DFT results

## rhombohedral Bi2Se3
GGA-PBE results
volume: 32.1 Å³/atom
experiment: volume 28.38 Å³/atom (diffraction)

## LuYTaVO8 (space group I-4, #82)
r2SCAN meta-GGA results
volume: 11.9 Å³/atom

## MnCoIrGe (space group F-43m, #216)
r2SCAN meta-GGA results
largest atomic moment: 3.48 μB
magnetisation: 1.12 T
size of the spin polarisation at Fermi level: 83 %
lead of parallel spins over the best other order: 180 meV per magnetic atom

## CoNi14In7 (space group Amm2, #38)
GGA-PBEsol results
energy of formation: -0.10 eV/atom

## Ba(OH)2·H2O (space group Pmc21, #26)
GGA-PBE results
volume: 11.1 Å³/atom

## Na3(OH)2Br (space group P21/m, #11)
GGA-PBE results
shear modulus: 3 GPa
Young's modulus: 9 GPa

## SrZrN2 (space group R-3m)
HSE06 hybrid DFT results
theoretical band gap: 1.16 eV

## KCu2TaSe4 (space group Ama2, #40)
r2SCAN+rVV10 results
net moment: 0.00 μB/atom

## YF3 (space group P63/mmc, #194)
HSE06 hybrid DFT results
theoretical band gap: 9.76 eV

## HgBeF4 (space group Cmcm, #63)
HSE06 hybrid DFT results
volume: 14.3 Å³/atom

## LiTlCl4 (space group C2/m, #12)
the RPA on the volume (on PBEsol's orbitals) results
volume by the RPA: 23.76 Å³ per atom

## NaLi(BF4)2 (space group P-3m1)
GGA-PBE results
volume: 12.3 Å³/atom

## NSF (space group P1, #1)
r2SCAN+D4 results
volume: 17.6 Å³/atom

## Bi6O7Se2 (space group C2, #5)
r2SCAN+D4 results
net moment: 0.00 μB/atom

## Ga2SnBr8 (space group C2/m, #12)
HSE06 hybrid DFT results
theoretical band gap: 3.37 eV

## orthorhombic YMnO3
r2SCAN+U results
largest atomic moment: 3.35 μB
magnetisation: 0.82 T
lead of parallel spins over the best other order: 2 meV per magnetic atom
experiment: ordered moment 3.89 μB (for Mn, the amplitude of a sinusoidal modulation, at 1.7 K, by neutron diffraction, on a polycrystal); YMnO3 (hexagonal, P63cm): saturation moment per atom 0.04 μB (in a saturating field, average per Mn over oxygen-deficient strained film on Al2O3 with coexisting ferromagnetic and antiferromagnetic regions, SQUID magnetometry)

## SrMgAu (space group Pnma, #62)
GGA-PBE results
shear modulus: 16 GPa
Young's modulus: 43 GPa

## NdHg (space group Pm-3m)
r2SCAN meta-GGA results
energy of formation: -0.57 eV/atom

## Tl2CuBeF6 (space group P21/m, #11)
r2SCAN meta-GGA results
net moment: 0.10 μB/atom

## Sr2Ni(SeO3)3 (space group P-1)
r2SCAN+U results
largest atomic moment: 1.70 μB
magnetisation: 0.00 T
lead of parallel spins over the best other order: -1 meV per magnetic atom

## MnZnP (space group P4/nmm, #129)
r2SCAN+rVV10 results
density: 5.98 g/cm³
cohesive energy: 3.22 eV/atom
states at Fermi level: 0.317 per eV per atom

## Li2NiF4 (space group Imma, #74)
GGA-PBE results
net moment: 0.00 μB/atom

## KNa2Be3Sb3 (space group P-62m, #189)
DD-r2SCANH with spin-orbit coupling results
excess of the least direct gap over the band gap by DD-r2SCANH: 0.12 eV

## CsCl-type CsAu (space group Pm-3m)
DD-RSH-CAM with spin-orbit coupling results
theoretical excess of the least direct gap over the band gap by DD-RSH-CAM: 0.27 eV

## BaCaCdSb2 (space group Cmc21, #36)
GGA-PBE results
density: 5.25 g/cm³
energy above competing phases: -42 meV/atom
cohesive energy: 2.88 eV/atom

## USbN (space group I4/mmm, #139)
r2SCAN+rVV10 results
density: 9.76 g/cm³
energy above competing phases: 80 meV/atom
cohesive energy: 5.70 eV/atom
states at Fermi level: 0.23 per eV per atom

## Ca3WO6 (space group R-3, #148)
PBEsol, fully quasi-harmonic results
mean linear thermal expansion at 300 K in the full quasi-harmonic approximation by PBEsol: 9.0 10⁻⁶/K

## CoRh2Zn (space group P4/mmm)
r2SCAN meta-GGA results
energy of formation: -0.22 eV/atom

## LuTaO4 (space group P21212, #18)
r2SCANh results
energy of formation: -3.46 eV/atom

## CrSnF4 (space group I4/mcm, #140), start: HSE06
spin-polarised G0W0 from HSE06 (with PBE+U's spin-orbit coupling added) results
band gap by G0W0 from HSE06 with spin-orbit coupling: 4.47 eV
splitting of the conduction edge between the spins by G0W0 from HSE06 with spin-orbit coupling: 0.30 eV
margin from the conduction edge up to the lowest empty d level by G0W0 from HSE06 with spin-orbit coupling: 1.45 eV

## KCrBr3 (space group Pnma)
r2SCAN meta-GGA results
volume: 28.8 Å³/atom

## Ta3As2Te2 (space group R-3m, #166)
r2SCAN+rVV10 results
density: 10.57 g/cm³
energy above competing phases: 34 meV/atom
cohesive energy: 5.69 eV/atom
states at Fermi level: 0.40 per eV per atom